Formula  Space group  Case  Method  Remark  Heat of formation [eV/atom]  experiment
WSeTe  P63mc  sheet, 1 layer  LDA  doubtful: it includes the strain energy of another functional's geometry  -0.23  -
CuSb4AlTe8  C2/m  -  LDA  doubtful: it includes the strain energy of another functional's geometry  -0.11  -
Zr₄CN₃  Pm3̄m, No. 221  -  GGA-PBEsol  -  -1.71  -
L12 Pd₃Pt  Pm3̄m, No. 221  -  PET-OMat-S (machine-learned potential)  -  -0.04  -
Si2GeSn  P3m1  -  GGA-PBEsol  -  0.11  -
Al₂Cu  P3̄m1, No. 164  -  PET-OMat-S (machine-learned potential)  -  -0.11  Al2Cu (I4/mcm): formation enthalpy -9.75 kcal/mol (298 K)
MgAlPO5  P21/c  -  GGA-PBEsol  -  -2.77  MgAlPO5 (phase not stated): formation enthalpy -2394 kJ/mol
HfSnO₄  Pmma, No. 51  -  vdW-DF-cx  -  -2.19  -
Al₂GaAs₃  Cmc2₁, No. 36  -  r²SCAN+rVV10  -  -0.54  -
PtNiGeSi  Pmc21  -  revPBE  doubtful: it includes the strain energy of another functional's geometry  -0.38  -
In₅GaSb₃As₃  Cm, No. 8  -  GGA-PBEsol  -  -0.12  -
Pb₅S₄Se  C2/m, No. 12  -  MACE-MPA-0 (machine-learned potential)  -  -0.55  -
V4Co4Sn3Si  P-43m  -  GGA-PBE  -  -0.22  -
NaLi₂Sb  P6₃mc, No. 186  -  MACE-MPA-0+D3(BJ) (machine-learned potential)  -  -0.55  -
Ta3NbO10  Pm  -  GGA-PBEsol  -  -2.76  -
CsGeBr₂Cl  Cm, No. 8  -  PET-MAD-S 1.6+D3(BJ) (machine-learned potential)  -  -1.48  -
InSb (indium monoantimonide)  -  -  SevenNet-0 (machine-learned potential)  -  -0.12  formation enthalpy -34.1 kJ/mol (298 K, tin solution calorimetry)
InAlSb₂  Pmn2₁, No. 31  -  GGA-PBEsol  -  -0.07  -
NbTi3O8  C2/m  -  GGA-PBE  doubtful: it includes the strain energy of another functional's geometry  -2.88  -
GeSi₃C  Cm, No. 8  -  GGA-PBE  doubtful: it includes the strain energy of another functional's geometry  0.28  -
InGaS3  R3c  -  SevenNet-l3i5+D3(BJ) (machine-learned potential)  -  -0.63  -
ZnTe (zinc telluride)  -  -  PET-MAD-S 1.6+D3(BJ) (machine-learned potential)  -  -0.57  formation enthalpy -117.57 kJ/mol
Zr2Sc2InGa  P-6m2  -  MACE-MPA-0 (machine-learned potential)  -  -0.32  -
In₃GaTeSe₃  P3m1, No. 156  -  SevenNet-l3i5+D3(BJ) (machine-learned potential)  -  -0.41  -
SnGeBiSb3Se8  -  sheet  GGA-PBEsol  -  -0.26  -
rock salt strontium monoselenide  Fm3̄m, No. 225  -  rev-vdW-DF2  doubtful: it includes the strain energy of another functional's geometry  -2.10  formation enthalpy -385.8 kJ/mol, or -1.999 eV/atom (298 K)
Li₄Ge₂Se₅S  P1, No. 1  -  GGA-PBEsol  doubtful: it includes the strain energy of another functional's geometry  -0.76  -
SnPb₂Ge₃Se₆  -  2D sheet  GGA-PBEsol  -  -0.25  -
HgZn2Te3  P3m1  -  GGA-PBEsol  -  -0.29  -
Sr₂PtAgAs₂  P6̄m2, No. 187  -  GGA-PBEsol  -  -0.89  -
CuSnAs₂  I4̄2d, No. 122  -  MACE-MPA-0 (machine-learned potential)  -  -0.03  -
claudetite (As2O3)  P21/c  -  r²SCAN+rVV10  doubtful: it includes the strain energy of another functional's geometry  -1.29  formation enthalpy -1309.6 kJ/mol for As4O6 (monoclinic, 298 K)